First-principles data

According to DD-PBE0, an Y dopant on a Sc site (site 2 of 3) in Sc6ZnSnN8 in P-42m (1 in 12) has a calculated maximum bandgap in the neighbourhood of the Fermi energy of 2.554 eV and a calculated energy gap between occupied and unoccupied states of 2.554 eV.
At the HSE06 level, a neutral O interstitial in Rb2LiCoCl6 in P-3m1 (30-atom cell) shows a calculated maximum bandgap in the neighbourhood of the Fermi energy of 3.134 eV and a calculated energy gap between occupied and unoccupied states of 3.134 eV.
At the HSE06 level, Hg3Zn3S4Se2 in Pmm2 shows a calculated maximum bandgap in the neighbourhood of the Fermi energy of 0.969 eV and a calculated energy gap between occupied and unoccupied states of 0.969 eV.
According to DD-RSH-CAM, Ga5AlP4Sb2 in Pmm2 has a calculated maximum bandgap in the neighbourhood of the Fermi energy of 1.010 eV and a calculated energy gap between occupied and unoccupied states of 1.010 eV.
According to LDA, Al14GeP10Sb5 in C2 (remark: doubtful: the moment doesn't fit the electron count, so bands are partly filled on this k-mesh) has a calculated maximum bandgap in the neighbourhood of the Fermi energy of 0.563 eV and a calculated energy gap between occupied and unoccupied states of 0.000 eV.
According to HSE06, Fe substituting for Ga (next to 3 As and 1 P) in Ga3Al2P2As3 in C2 (1 in 9) has a calculated maximum bandgap in the neighbourhood of the Fermi energy of 1.240 eV, a calculated energy gap between occupied and unoccupied states of 1.240 eV, a total spin moment per cell of 5 μB and a largest atomic spin magnetic moment of 3.792 μB.
According to GW (G₀W₀@r2SCAN), a neutral Sc-on-In antisite in Sc4In2AlN7 in C2/m (42-atom cell) has a calculated maximum bandgap in the neighbourhood of the Fermi energy of 1.974 eV and a calculated energy gap between occupied and unoccupied states of 1.974 eV.
At the DD-r2SCANH level, Cs2LiCrI6 in P-3m1 shows a calculated maximum bandgap in the neighbourhood of the Fermi energy of 2.680 eV, a calculated energy gap between occupied and unoccupied states of 2.680 eV and a largest atomic spin magnetic moment of 3.334 μB.
According to HISS+SOC, InGa5Al2N8 in Cm has a calculated maximum bandgap in the neighbourhood of the Fermi energy of 4.058 eV and a calculated energy gap between occupied and unoccupied states of 4.058 eV.
At the HSE06 level, a neutral Lu vacancy in LuTaO4 in P21/c (48-atom cell) shows a calculated maximum bandgap in the neighbourhood of the Fermi energy of 2.667 eV, a calculated energy gap between occupied and unoccupied states of 2.333 eV, a total spin moment per cell of 3 μB and a largest atomic spin magnetic moment of 0.822 μB.
According to HSE06, Mg3ZnO4 in R3m has a calculated maximum bandgap in the neighbourhood of the Fermi energy of 4.329 eV and a calculated energy gap between occupied and unoccupied states of 4.329 eV.
According to HSE06, Ga6PAs2Sb3 in P1 has a calculated maximum bandgap in the neighbourhood of the Fermi energy of 0.280 eV and a calculated energy gap between occupied and unoccupied states of 0.280 eV.
At the PBEsol+U level, zinc-blende BP in F-43m shows a calculated maximum bandgap in the neighbourhood of the Fermi energy of 1.120 eV and a calculated energy gap between occupied and unoccupied states of 1.120 eV. When it is measured, the band gap is 2.1 eV (indirect).
At the TPSSh level, a neutral S interstitial in Zn7S5SeTe in R3m (42-atom cell) shows a calculated maximum bandgap in the neighbourhood of the Fermi energy of 1.887 eV and a calculated energy gap between occupied and unoccupied states of 1.887 eV.
According to DD-RSH-CAM, a neutral Sr vacancy (22-fold site) in Sr2ScO3F in P4/nmm (28-atom cell) (remark: doubtful) has a calculated maximum bandgap in the neighbourhood of the Fermi energy of 3.629 eV. In experiments on undoped Sr2ScO3F (K2MgF4-type layered perovskite, I4/mmm), the band gap is 5.38 eV (powder, diffuse reflectance spectroscopy).
According to HSE06, a Sn dopant on a Ca site in CaMnF6 in R-3 (1 in 4) has a calculated maximum bandgap in the neighbourhood of the Fermi energy of 3.116 eV, a calculated energy gap between occupied and unoccupied states of 0.000 eV, a total spin moment per cell of 14 μB and a largest atomic spin magnetic moment of 3.506 μB.
At the Hartree-Fock level, a neutral S-on-Sn antisite (site 3 of 3) in HfSn3S6Se2 in P3m1 (36-atom cell) shows a calculated maximum bandgap in the neighbourhood of the Fermi energy of 6.902 eV and a calculated energy gap between occupied and unoccupied states of 6.902 eV.
At the HSE06 level, a Bi dopant on an Ag site in chalcopyrite AgInSe2 in I-42d (1 in 8) shows a calculated maximum bandgap in the neighbourhood of the Fermi energy of 1.054 eV and a calculated energy gap between occupied and unoccupied states of 0.000 eV. As measured, undoped AgInSe2 (I-42d) has a band gap of 1.18 eV.
According to HSE06, a neutral B interstitial in TiRuO3 in R-3 (40-atom cell) has a calculated maximum bandgap in the neighbourhood of the Fermi energy of 1.247 eV, a calculated energy gap between occupied and unoccupied states of 1.247 eV, a total spin moment per cell of 1 μB and a largest atomic spin magnetic moment of 0.613 μB.
According to DD-RSH-CAM, ScAl2B3N6 in Cm has a calculated maximum bandgap in the neighbourhood of the Fermi energy of 4.954 eV and a calculated energy gap between occupied and unoccupied states of 4.954 eV.
According to HSE06, Sc3In2AlN6 in Pm has a calculated maximum bandgap in the neighbourhood of the Fermi energy of 1.945 eV and a calculated energy gap between occupied and unoccupied states of 1.945 eV.
At the r2SCANh level, a Ta dopant on a Zn site (site 2 of 8) in ZnS in P3m1 (1 in 24) shows a calculated maximum bandgap in the neighbourhood of the Fermi energy of 1.256 eV, a total spin moment per cell of 3 μB and a largest atomic spin magnetic moment of 1.367 μB. When undoped ZnS (phase not stated) is measured, the band gap is 3.66 eV (300 K).
According to HSE06+D3(BJ), a P dopant on a Se site (site 2 of 3) in Re2SSe3 in P-1 (1 in 18) has a calculated maximum bandgap in the neighbourhood of the Fermi energy of 0.959 eV, a calculated energy gap between occupied and unoccupied states of 0.959 eV, a total spin moment per cell of 1 μB and a largest atomic spin magnetic moment of 0.394 μB.
At the HSE06 level, a Sb dopant on a Te site (site 2 of 5) in Pb5Cd2Se2Te5 in Cm (1 in 15) shows a calculated maximum bandgap in the neighbourhood of the Fermi energy of 0.424 eV and a calculated energy gap between occupied and unoccupied states of 0.000 eV.